Co2PtIr2Al3 (space group Pmm2) | DFT (PBEsol) | energy of formation: -0.5 eV per atom
vanadium digermanide (space group P6_222) | GAM | calculated band gap: 0.0 eV
C12H12S4 (space group P21/c), at 3 GPa | rVV10 | volume: 9 Å³ per atom [experimental value: C12H12S4 (P21/c) at ambient pressure: volume = 10.66 Å³/atom (296 K, diffraction)]
chalcopyrite zinc tin phosphide (space group I-42d), (110) in-plane biaxial strain of +3% | SG4 | volume: 23 Å³ per atom